Task: estimate the r2SCAN+SOC result for La2SbO2 (I4/mmm).
Answer: calculated VBM–CBM gap 0.00 eV
Measurements on La2SbO2 (anti-ThCr2Si2 type tetragonal, I4/mmm) find a band gap of 0.17 eV (film, optical absorption).

Q: What does r²SCAN give for the (110) face of Sc3Ru2Al (P4/mmm) (film 6.9 angstroms in thickness)?
A: The electron work function is 4.17 eV.

Task: estimate the GGA-PBEsol result for Ti8Ta4CoNi3 (I4/mmm).
Answer: formation energy from the elements -0.19 eV per atom

Q: What does r²SCAN give for the (001) face of Sc2W2C3 (C2/m) (film 15.5 angstroms in thickness)?
A: The calculated VBM–CBM gap is 0.00 eV.